Crystal, Space group, Functional, Result, observed
Ba8Bi4O3, "I4/mmm, no. 139", hybrid DFT (HSE06), theoretical band gap 0.00 eV, -
M'-type yttrium orthotantalate, -, hybrid DFT (HSE06), theoretical band gap 5.70 eV, "optical gap = 5.1 eV (at an unstated temperature, from absorption and luminescence, on a powder)"
cubic rubidium perchlorate, "F-43m, no. 216", DFT (r2SCAN), "electrons per atom (filled shells, Rb 4p) 6.0; band centre from the valence band top (filled shells, Rb 4p) -8.18 eV; electrons per atom (filled shells, Cl 3p) 1.4; band centre from the valence band top (filled shells, Cl 3p) -6.98 eV; electrons per atom (filled shells, O 2p) 4.7; band centre from the valence band top (filled shells, O 2p) -2.56 eV", -
K3NaNp2Te6, "C2/m, no. 12", r2SCAN+rVV10 shifted to the HSE06 gap, refractive index at long wavelengths 2.52; electronic permittivity 6.34; refractive index at 589 nm 3.07; birefringence at long wavelengths 0.236; birefringence at 589 nm 0.665; onset of direct absorption at 1 per μm 1.75 eV, -
FrFe2F6, I41/amd, r2SCAN+U, states at Fermi level with spin-orbit coupling 0.35 per eV per atom, -
SrHgGeS4, "Ama2, no. 40", r2SCAN+rVV10, "band centre from the valence band top (filled shells, S 3p) -2.25 eV", -
KBr2F11, "I4/mcm, no. 140", DFT (r2SCAN), distance to the next valence band 0.00 eV, -
CaLa2Se4, "Cmcm, no. 63", r2SCAN+rVV10, energy above hull 113 meV/atom; cohesive energy 5.31 eV/atom; density 5.00 g/cm³, -
Co2NiPdAl4, "R-3m, no. 166", DFT (r2SCAN), volume 12.4 Å³ per atom, -
ScRuAl, "I4mm, no. 107", DFT (r2SCAN), quadrupole coupling size (Ru) 41.4 MHz; highest NQR line (Ru) 12.4 MHz; field gradient Vzz (Al) -0.38 ×10²¹ V/m²; field gradient's asymmetry (Al) 0.00; quadrupole coupling size (Al) 1.35 MHz; highest NQR line (Al) 0.404 MHz, -
CsLi2AcSb2, "P-3m1, no. 164", r2SCAN+rVV10, mean Bader basin volume (Cs) 44.0 Å³; mean Bader basin volume (Li) 4.4 Å³; mean Bader basin volume (Ac) 28.6 Å³; mean Bader basin volume (Sb) 59.3 Å³, -
VNiRuIr, "Pmmm, no. 47", DFT (r2SCAN), volume 12.7 Å³ per atom, -
Ca2In5Bi, Pbam, DFT (r2SCAN), energy of formation -0.43 eV per atom, -
BaSeF6, "R-3m, no. 166", DFT (r2SCAN), gap slope with pressure -6.5 meV/GPa; theoretical gap slope with log volume 0.29 eV; theoretical least direct gap slope with log volume 0.16 eV; hydrostatic bulk modulus 44.6 GPa, -
MgPdIr2O6, "Cmmm, no. 65", DFT (r2SCAN), unscreened plasma energy of free electrons 1.86 eV; least unscreened plasma energy over polarisations 1.30 eV; lowest plasmon 10.80 eV; sunlight absorbed by an opaque piece 73 %; daylight through a 10 nm film 71 %; width of hyperbolic range 0.07 eV, -
Sr5Ta5O17, "Pnnm, no. 58", DFT (r2SCAN), states at the Fermi level 0.088 per eV per atom, -